At the WC level, Ba2CaTcO6 (barium calcium technetium oxide) [I4/m, #87] shows a DOS near E_F (about ±0.2 eV) of 0.505 states/eV per atom.

At the SCAN level, Ni2PdSn2 intermetallic [P3m1, #156] shows a DOS near E_F (about ±0.2 eV) of 0.430 states/eV per atom.

At the WC level, Pd3Se4 (palladium selenide) [C2/m, #12] (-1% uniaxial strain along [100]) shows a DOS near E_F (about ±0.2 eV) of 0.466 states/eV per atom.

At the DFT-PBEsol level, Ti4SnC2Se [P-6m2, #187] shows a DOS near E_F (about ±0.2 eV) of 0.434 states/eV per atom.

According to PBEsol+SOC, RePd6Au2 intermetallic [C2/m, #12] has a DOS near E_F (about ±0.2 eV) of 1.099 states/eV per atom.

According to DFT-r2SCAN, AlSb2GaN4 [I-4] has a DOS near E_F (about ±0.2 eV) of 0.266 states/eV per atom.

At the DFT (LDA) level, TaNbCo2Si4 [P-4m2] shows a DOS near E_F (about ±0.2 eV) of 0.785 states/eV per atom.

At the PBEsol+SOC level, Mn2CoGe (manganese cobalt germanide) [F-43m, #216] (at 16 GPa) shows a DOS near E_F (about ±0.2 eV) of 0.825 states/eV per atom, a highest spin moment of any atom of 2.597 Bohr magnetons and a largest magnitude of the atomic orbital moment μ_L of 0.025 Bohr magnetons.

At the DFT-HSE06 level, Sr2MgHg3 [Cm] (on the lattice of Sr2MgIn3) shows a DOS near E_F (about ±0.2 eV) of 0.623 states/eV per atom.

According to DFT-r2SCAN, Ni2In3 intermetallic [P-3m1, #164] has a DOS near E_F (about ±0.2 eV) of 0.308 states/eV per atom.

According to SCAN+rVV10, VSn2SSe5 [P3m1, #156] (on the lattice of TaSn2SSe5) has a DOS near E_F (about ±0.2 eV) of 0.257 states/eV per atom, an electron spin polarization in an energy window around E_F of 83.73 % and a highest spin moment of any atom of 1.608 Bohr magnetons.

According to DFT-PBEsol, rock-salt YTe [Fm-3m] has a DOS near E_F (about ±0.2 eV) of 0.552 states/eV per atom and a Fermi-surface average of v_F of 8.157 10⁵ m/s.

At the DFT-HSE06 level, CoPd7 intermetallic [Fm-3m, #225] (on the lattice of CoFe7) shows a DOS near E_F (about ±0.2 eV) of 0.410 states/eV per atom, an electron spin polarization in an energy window around E_F of -59.34 %, a shear modulus (VRH average) of 109.9 GPa, a VRH-averaged elastic modulus E of 299.8 GPa, an elastic modulus C11 of 456.2 GPa and an elastic modulus C12 of 323.8 GPa.

According to optB86b-vdW, VFeIrNi [Pmmm] (-1% biaxial strain in the (001) plane) (remark: doubtful) has a DOS near E_F (about ±0.2 eV) of 0.696 states/eV per atom, a Fermi-surface average of v_F of 3.135 10⁵ m/s, an electron spin polarization in an energy window around E_F of -25.23 % and a highest spin moment of any atom of 1.843 Bohr magnetons.

According to PBEsol+SOC, UCoAl intermetallic [P-62m, #189] has a DOS near E_F (about ±0.2 eV) of 1.501 states/eV per atom, a highest spin moment of any atom of 0.943 Bohr magnetons and a largest magnitude of the atomic orbital moment μ_L of 0.954 Bohr magnetons.

According to HSE03, TmMn2Ge2 (thulium manganese germanide) [I4/mmm, #139] (-1.5% biaxial strain in the (110) plane) has a DOS near E_F (about ±0.2 eV) of 0.366 states/eV per atom, an electron spin polarization in an energy window around E_F of -18.95 % and a highest spin moment of any atom of 3.501 Bohr magnetons. As measured, unstrained TmMn2Ge2 (I4/mmm) has an ordered moment of 6.63 μB (polycrystal, for Tm, 2 K, neutron powder diffraction).

According to DFT-PBEsol, Cu2Ag6In intermetallic [Immm, #71] has a DOS near E_F (about ±0.2 eV) of 0.289 states/eV per atom.

At the DFT-HSE06 level, Sn3Bi intermetallic [I-42d, #122] shows a DOS near E_F (about ±0.2 eV) of 0.465 states/eV per atom.

According to mBEEF, Hf4Mo intermetallic [Fmmm, #69] has a DOS near E_F (about ±0.2 eV) of 1.414 states/eV per atom.

According to TPSS, Co2NiAg3 intermetallic [P3m1, #156] has a DOS near E_F (about ±0.2 eV) of 0.874 states/eV per atom, an electron spin polarization in an energy window around E_F of -65.85 % and a highest spin moment of any atom of 1.891 Bohr magnetons.

At the TPSS level, NbVRu3Si2 [R3m] shows a DOS near E_F (about ±0.2 eV) of 0.090 states/eV per atom.

At the DFT (LDA) level, WPd6Ga intermetallic [P4/mmm, #123] (-2% biaxial strain in the (100) plane) shows a DOS near E_F (about ±0.2 eV) of 0.704 states/eV per atom.

At the TPSS level, Cr4BC [I422, #97] (+1.6% biaxial strain in the (001) plane) shows a DOS near E_F (about ±0.2 eV) of 0.845 states/eV per atom.

According to DFT-PBEsol, Pt2Cu3 intermetallic [I4/mmm, #139] (on the lattice of Au2Cu3) has a DOS near E_F (about ±0.2 eV) of 0.568 states/eV per atom.